Simulation summary

[hybrid DFT (HSE06)] Al₄N₂AsSb (Pmm2, orthorhombic), +2% biaxial strain in (100), no Poisson relaxation: DOS within ~0.2 eV of E_F = 0.138 states/eV per atom
[mTASK] C₃F₆ (P1̄, triclinic), at p = 2 GPa: calculated bandgap = 6.4 eV
[WC] CaLiSeF (P4/nmm, tetragonal), lattice parameters set to SrLiSeF values: calculated bandgap = 2.8 eV
[DFT-LDA] SnMoS₄ (P2/m, monoclinic): DOS within ~0.2 eV of E_F = 0.410 states/eV per atom
[DD-RSH-CAM] bismuth trifluoride (Cmcm, orthorhombic): calculated direct band gap = 8.102 eV, median photon energy hν for optical transitions = 11.68 eV
[DD-RSH-CAM] C12H28NiP2Se4 (P21/c), at 3 GPa: calculated direct band gap = 5.379 eV
[DFT (PBEsol)] Ba₂Os₂O₇ (Fd3̄m, cubic): V/N = 14 Å^3/atom
[DFT (r2SCAN)] PbSn2S3 (P-3m1), -2.25% uniaxial strain along [1-100]: strain energy per atom = 2.626 meV per atom, uniaxial stress σ (positive in tension) = -1.432 GPa
[DFT (PBEsol)] MgPb₃S₃Se (R3m, rhombohedral), (0001) in-plane biaxial strain of +4.5%: V/N = 25 Å^3/atom
[DFT (PBEsol)] Co₂FePtNi₂ (P4mm, tetragonal): ΔE_f = 0.0 eV atom⁻¹
[hybrid DFT (HSE06)] tetragonal yttrium disilicide, (001) in-plane biaxial strain of +2.4%: DOS within ~0.2 eV of E_F = 0.358 states/eV per atom, strain energy per atom = 4.660 meV per atom, mean in-plane stress σ_∥ (positive = tensile) = 1.730 GPa
[r2SCAN+D3(BJ)] C₄H₉N₇ (P2₁/m, monoclinic), at p = 4 GPa: V/N = 7 Å^3/atom [measured: C4H9N7 (P21/m) at ambient pressure: volume 9.42 Å³/atom (273 K, diffraction)]
[MN15] AlGaN₂ (P3̄m1, trigonal): V/N = 9 Å^3/atom
[hybrid DFT (HSE06)] Au₂SiSe₃ (Cmc2₁, orthorhombic) (remark: doubtful: it relaxed to a cell whose proportions differ from the given one's by over 8%): V/N = 30 Å^3/atom
[PET-MAD-S 1.6 (machine-learned potential)] Fr₃RbCu₄ (Pmmm, orthorhombic): softest optical mode frequency at q = 0 (negative if unstable) = -29.91 cm⁻¹
[PBEsol+D3(BJ)] SrCu2Se4 (I41/a): V/N = 23 Å^3/atom
[GW (G₀W₀@PBEsol)] Pb₂ZrSnO₆ (Pmm2, orthorhombic): calculated direct band gap = 3.804 eV
[optB86b-vdW] α-manganese sulfate, (001) in-plane biaxial strain of -1.2%: net spin moment = 0.8 μB per atom
[DFT (r2SCAN)] Sc₃Cd₂In (P4/mmm, tetragonal): DOS within ~0.2 eV of E_F = 0.852 states/eV per atom, Voigt–Reuss–Hill shear modulus = 31.99 GPa, Hill Young's modulus E_H = 83.89 GPa, elastic modulus C11 = 89.54 GPa, elastic modulus C12 = 65.06 GPa, elastic modulus C13 = 67.47 GPa
[SevenNet-l3i5 (machine-learned potential)] BaRhIrSn₂ (P4/nmm, tetragonal): elastic modulus C44 = 18.11 GPa, VRH Poisson's ratio = 0.404, polycrystalline longitudinal sound velocity = 3.445 km/s, polycrystalline transverse sound velocity = 1.381 km/s, elastic Debye temperature θ_D = 161.6 K
[DFT (PBEsol)] LuAsSb (P4/nmm, tetragonal): ΔE_f = -0.7 eV atom⁻¹
[MACE-MPA-0 (machine-learned potential)] ThCr2Si2-type NpCo₂Si₂ (remark: not the ground state): bulk modulus B_0 = 112 GPa
[hybrid DFT (HSE06)] CuIF₆ (R3̄, rhombohedral): calculated bandgap = 1.2 eV
[DFT (r2SCAN)] TiPd₂ (I4/mmm, tetragonal), at p = 5 GPa: a-axis lattice constant = 3.220 Å, c-axis lattice parameter = 8.612 Å, density ρ = 9.695 g/cm³, average nearest-neighbor distance = 2.651 Å, minimum distance from Ti to its nearest neighbors = 2.651 Å, longest Ti–X distance (X = first-shell neighbor) = 3.220 Å [measured: TiPd2 (MoSi2 type, I4/mmm) at ambient pressure: a = 3.24, c = 8.48 Å]